Computed values

HSE06 hybrid DFT gives orthorhombic HfSnS3Se (Imm2, no. 44) a calculated largest eigenvalue gap in the neighborhood of the Fermi level of 0.936 eV and a calculated HOMO-LUMO gap of 0.936 eV.

RS-DDH gives bismuth replacing zinc in monoclinic ZnBF5 (C2/c, no. 15) (1 of 4 replaced) (remark: doubtful) a calculated largest eigenvalue gap in the neighborhood of the Fermi level of 5.362 eV.

r²SCAN+D3(BJ) gives a neutral vacant bromine site in tetragonal bismuth oxide bromide (supercell size: 24 atoms) (remark: doubtful: the moment doesn't fit the electron count, so bands are partly filled on this k-mesh) a calculated largest eigenvalue gap in the neighborhood of the Fermi level of 2.171 eV and a calculated HOMO-LUMO gap of 0.000 eV. In the lab, undoped BiOBr (matlockite, P4/nmm) shows a band gap of 2.64 eV (indirect).

GGA-PBEsol predicts that chlorine replacing tellurium (next to 3 Be and 1 Zn) in trigonal Be3HgZn2Te6 (P3m1, no. 156) (1 of 18 replaced) has a calculated largest eigenvalue gap in the neighborhood of the Fermi level of 0.549 eV and a calculated HOMO-LUMO gap of 0.000 eV.

GGA-PBEsol gives manganese replacing cadmium (site 1 of 3) in monoclinic Mg2Cd3Te5 (Cm, no. 8) (1 of 9 replaced) a calculated largest eigenvalue gap in the neighborhood of the Fermi level of 1.161 eV and a calculated HOMO-LUMO gap of 1.161 eV. Experimentally, Cd0.6Mg0.4Te (alloy, F-43m) has a band gap of 2.35 eV (film, 5 K).

HSE06@PBE gives rhombohedral lithium hexachloroniobate (R-3, no. 148) a calculated largest eigenvalue gap in the neighborhood of the Fermi level of 3.688 eV and a calculated HOMO-LUMO gap of 3.688 eV.

SCAN0 gives rhombohedral InBiSe2 (R3m, no. 160) a calculated largest eigenvalue gap in the neighborhood of the Fermi level of 1.578 eV and a calculated HOMO-LUMO gap of 1.578 eV.

revPBE0 gives monoclinic Y3Sc2GaN6 (Cm, no. 8) a calculated largest eigenvalue gap in the neighborhood of the Fermi level of 2.418 eV and a calculated HOMO-LUMO gap of 2.418 eV.

sX-LDA predicts that orthorhombic AgHgSI (Pmma, no. 51) has a calculated largest eigenvalue gap in the neighborhood of the Fermi level of 2.018 eV and a calculated HOMO-LUMO gap of 2.018 eV.

HISS+SOC gives rhombohedral La2Y2Zr3O12 (R-3, no. 148) a calculated largest eigenvalue gap in the neighborhood of the Fermi level of 6.625 eV and a calculated HOMO-LUMO gap of 6.625 eV.

HSEsol gives triclinic SnGeSi8 (P1, no. 1) a calculated largest eigenvalue gap in the neighborhood of the Fermi level of 0.779 eV and a calculated HOMO-LUMO gap of 0.779 eV.

GGA-PBEsol predicts that neutral interstitial oxygen in tetragonal ThP2S6 (P42/m, no. 84) (supercell size: 36 atoms) has a calculated largest eigenvalue gap in the neighborhood of the Fermi level of 2.367 eV and a calculated HOMO-LUMO gap of 2.367 eV.

evGW@r²SCAN predicts that rhodium replacing germanium in monoclinic hafnium germanate (C2/c, no. 15) (1 of 4 replaced) (remark: doubtful) has a calculated largest eigenvalue gap in the neighborhood of the Fermi level of 2.355 eV.

PBEsol+D3(BJ) gives a neutral vacant lithium site in trigonal lithium iodate (P3, no. 143) (supercell size: 30 atoms) a calculated largest eigenvalue gap in the neighborhood of the Fermi level of 3.411 eV and a calculated HOMO-LUMO gap of 0.000 eV. Experiment gives undoped LiIO3 (P63) a band gap of 4.0 eV (298 K).

r2SCAN meta-GGA predicts that a neutral magnesium self-interstitial in monoclinic MgCd2S2Se (Cm, no. 8) (supercell size: 36 atoms) has a calculated largest eigenvalue gap in the neighborhood of the Fermi level of 1.093 eV and a calculated HOMO-LUMO gap of 0.429 eV.

HSE06 hybrid DFT predicts that MgZn7O8 (I-42m) has a calculated largest eigenvalue gap in the neighborhood of the Fermi level of 2.716 eV and a calculated HOMO-LUMO gap of 2.716 eV.

HISS predicts that elpasolite cesium sodium yttrium chloride has a calculated largest eigenvalue gap in the neighborhood of the Fermi level of 7.283 eV and a calculated HOMO-LUMO gap of 7.283 eV.

HSE06 hybrid DFT predicts that SrCa2As2 (P-3m1) has a calculated largest eigenvalue gap in the neighborhood of the Fermi level of 2.179 eV and a calculated HOMO-LUMO gap of 2.179 eV.

N12-SX gives yttrium replacing scandium (site 2 of 2) in trigonal ScInN2 (P3m1, no. 156) (1 of 8 replaced) a calculated largest eigenvalue gap in the neighborhood of the Fermi level of 2.288 eV and a calculated HOMO-LUMO gap of 2.288 eV.

HSE06 hybrid DFT predicts that Bi substituting for Hg in AgCuHgSiSe4 (I-4) (1 in 4) has a calculated largest eigenvalue gap in the neighborhood of the Fermi level of 0.418 eV and a calculated HOMO-LUMO gap of 0.000 eV.

HSE06 hybrid DFT gives aluminum replacing germanium in tetragonal Y6ZnGeN8 (P-42m, no. 111) (1 of 4 replaced) a calculated largest eigenvalue gap in the neighborhood of the Fermi level of 1.665 eV and a calculated HOMO-LUMO gap of 0.000 eV.

TPSSh predicts that Bi2O2Te (I4/mmm) has a calculated largest eigenvalue gap in the neighborhood of the Fermi level of 0.230 eV and a calculated HOMO-LUMO gap of 0.230 eV.

MS0 gives tetragonal MgCdZn2O4 (I-4, no. 82) a calculated largest eigenvalue gap in the neighborhood of the Fermi level of 1.219 eV and a calculated HOMO-LUMO gap of 1.219 eV.

r²SCAN+D3(BJ)-ATM gives gold replacing gallium in alpha-gallium(III) oxide (R-3c, no. 167) (x_Au = 25%) a calculated largest eigenvalue gap in the neighborhood of the Fermi level of 0.689 eV and a calculated HOMO-LUMO gap of 0.689 eV. When undoped Ga2O3 (α, corundum, R-3c) is measured, the band gap is 5.1 eV.

HSE12s predicts that nickel replacing zinc in zincblende zinc sulphide (1 of 16 replaced) (remark: doubtful) has a calculated largest eigenvalue gap in the neighborhood of the Fermi level of 1.617 eV. In experiments on undoped ZnS (zincblende, F-43m), the band gap is 3.7 eV (300 K).

B1WC predicts that neutral interstitial helium in monoclinic HfVSi2O7 (C2, no. 5) (supercell size: 33 atoms) has a calculated largest eigenvalue gap in the neighborhood of the Fermi level of 3.121 eV, a calculated HOMO-LUMO gap of 3.121 eV, a net magnetic moment of the simulation cell (spin only) of 9 μB and a largest local magnetic moment (spin contribution) of 2.655 μB.

SOGGA gives gallium replacing zinc (site 1 of 3) in triclinic Cd3Zn3STe5 (P1, no. 1) (1 of 6 replaced) a calculated largest eigenvalue gap in the neighborhood of the Fermi level of 0.432 eV and a calculated HOMO-LUMO gap of 0.000 eV.

HSE06+D3(BJ) gives beta-copper iodide (P-3m1, no. 164) a calculated largest eigenvalue gap in the neighborhood of the Fermi level of 2.987 eV and a calculated HOMO-LUMO gap of 2.987 eV. Experimentally, CuI (sphalerite, F-43m) has a band gap of 2.95 eV (298 K, direct).

HSE06 hybrid DFT predicts that rhombohedral Y3Ag3SnSe8 (R-3m, no. 166) has a calculated largest eigenvalue gap in the neighborhood of the Fermi level of 0.692 eV and a calculated HOMO-LUMO gap of 0.484 eV.

HSE06 hybrid DFT predicts that antimony replacing silicon (site 1 of 2) in monoclinic SnSi3C2Ge2 (C2, no. 5) (1 of 18 replaced) has a calculated largest eigenvalue gap in the neighborhood of the Fermi level of 0.842 eV and a calculated HOMO-LUMO gap of 0.000 eV.

r²SCAN+rVV10 gives MnCO3 (P2/c) (remark: not the ground state) a calculated largest eigenvalue gap in the neighborhood of the Fermi level of 2.817 eV and a calculated HOMO-LUMO gap of 2.817 eV.

HSE06 hybrid DFT gives monoclinic HfTi3O8 (Cm, no. 8) a calculated largest eigenvalue gap in the neighborhood of the Fermi level of 3.816 eV and a calculated HOMO-LUMO gap of 3.816 eV.